Calculated properties

Crystal; Space group; Case; experiment; Method; Result
CoPd; R-3m; +0.75% uniaxial strain along [0001]; -; PET-OMat-S (machine-learned potential); "strain energy Es 0.622 meV per atom; stress along the uniaxial loading direction (positive for tension) 1.963 GPa"
SiGe; Imm2; +1% biaxial strain in the (001) plane; -; DFT-PBE; "strain energy Es 2.377 meV per atom; average of the two in-plane principal stresses (tension taken as positive) 1.718 GPa"
BaPbHf2O6; P4/mmm; -0.8% biaxial strain in the (001) plane; -; DFT-PBEsol; V/N 13.9 A^3/atom
FeTe; -; two-dimensional structure, on the lattice of FeSe; -; WC; net magnetic moment μ 0.97 μB per atom
Hf9Nb; P-6m2; at 10 GPa; -; DFT (LDA); V/N 19.1 A^3/atom
WRe; Cmmm; +2% biaxial strain in the (100) plane, other dimensions held; -; DFT-PBE; "electronic density of states near the Fermi level (within about 0.2 eV) 0.889 states/eV per atom; average Fermi velocity 6.429 10⁵ m/s; strain energy Es 27.27 meV per atom; average of the two in-plane principal stresses (tension taken as positive) 13.10 GPa"
zinc-blende GaAs; F-43m; -3% uniaxial strain along [111]; unstrained GaAs (zincblende, F-43m): band gap = 1.41 eV (300 K, variable-angle spectroscopic ellipsometry); DFT-PBE; calculated bandgap 0.18 eV
ordered Zr0.25Ti0.75O2; P-4m2; +2.4% biaxial strain in the (001) plane, other dimensions held; -; PET-MAD-S 1.6+D3(BJ) (machine-learned potential); "strain energy Es 18.51 meV per atom; average of the two in-plane principal stresses (tension taken as positive) 9.704 GPa"